## half-Heusler MgCuSn
DFT-PBEsol results
density of states within about 0.2 eV of the Fermi level: 0.337 states/eV per atom
mean Fermi velocity: 10.07 10⁵ m/s
shear modulus (Hill average): 39.29 GPa
Young's modulus (Hill average): 99.88 GPa
elastic constant C11: 123.3 GPa
elastic constant C12: 47.44 GPa

## rhombohedral VAlO₃ (R-3), -3% biaxial strain in the (0001) plane
LAK results
density of states within about 0.2 eV of the Fermi level: 0.211 states/eV per atom
spin polarisation near the Fermi level: 100 %
largest spin moment on one atom: 1.836 μB

## trigonal W₂PtSe₂Te₄ (P3m1)
DFT-PBEsol results
density of states within about 0.2 eV of the Fermi level: 0.415 states/eV per atom

## tetragonal Pb₂BiTaO₆ (P4/mmm)
DFT-PBEsol results
density of states within about 0.2 eV of the Fermi level: 0.198 states/eV per atom

## face-centered cubic Er
DFT-PBEsol results
density of states within about 0.2 eV of the Fermi level: 8.759 states/eV per atom
spin polarisation near the Fermi level: -87.06 %
largest spin moment on one atom: 2.337 μB
observed: Er (hcp, P63/mmc): ordered moment 9 μB (for Er, neutron diffraction)

## TaN (P-6m2), on the lattice of MoN
DFT-PBE results
density of states within about 0.2 eV of the Fermi level: 0.033 states/eV per atom

## monoclinic MoTi₂NbN₄ (P2/m)
DFT-PBEsol results
density of states within about 0.2 eV of the Fermi level: 0.457 states/eV per atom

## Pt2Co2SiSn3 (Pm), on the lattice of Pt2Co2SiGe3
r²SCAN+rVV10 results
density of states within about 0.2 eV of the Fermi level: 0.264 states/eV per atom

## tetragonal Li₂FeTe₂ (P-4m2), +1% biaxial strain in the (001) plane
DFT-PBE results
remark: not the ground state; doubtful
density of states within about 0.2 eV of the Fermi level: 0.829 states/eV per atom

## tetragonal MgMnGe (P4/nmm), -1.5% uniaxial strain along [001]
DFT-PBE results
density of states within about 0.2 eV of the Fermi level: 0.583 states/eV per atom
spin polarisation near the Fermi level: -28.51 %
largest spin moment on one atom: 2.180 μB
energy relative to the unstrained cell: 1.768 meV/atom
uniaxial stress, positive in tension: -2.230 GPa
observed: unstrained MgMnGe (P4/nmm): ordered moment 3.3 μB (powder, for Mn, 2 K, neutron diffraction)

## tetragonal TaAs₂ (I4/mmm)
PBE+D3(BJ) results
density of states within about 0.2 eV of the Fermi level: 0.436 states/eV per atom
mean Fermi velocity: 9.005 10⁵ m/s

## Re3B (Cmcm), at 12 GPa
rSCAN results
density of states within about 0.2 eV of the Fermi level: 0.526 states/eV per atom

## Al2Cu (P-3m1), +0.5% uniaxial strain along [1-100]
DFT-PBE results
density of states within about 0.2 eV of the Fermi level: 0.243 states/eV per atom
mean Fermi velocity: 10.05 10⁵ m/s

## tetragonal Zr₂Al (I4/mcm), +1% biaxial strain in the (001) plane, other dimensions held
DFT-r2SCAN results
density of states within about 0.2 eV of the Fermi level: 1.036 states/eV per atom
energy relative to the unstrained cell: 3.037 meV/atom
mean in-plane stress, positive in tension: 2.131 GPa

## Ag2CuIn (P3m1), +4.5% shear strain between [11-20] and [0001]
DFT-r2SCAN results
density of states within about 0.2 eV of the Fermi level: 0.269 states/eV per atom
mean Fermi velocity: 10.68 10⁵ m/s
energy relative to the unstrained cell: 3.227 meV/atom
shear stress: 1.340 GPa

## cubic ZrN (Fm-3m), on the lattice of TiN
WC results
density of states within about 0.2 eV of the Fermi level: 0.257 states/eV per atom
mean Fermi velocity: 12.26 10⁵ m/s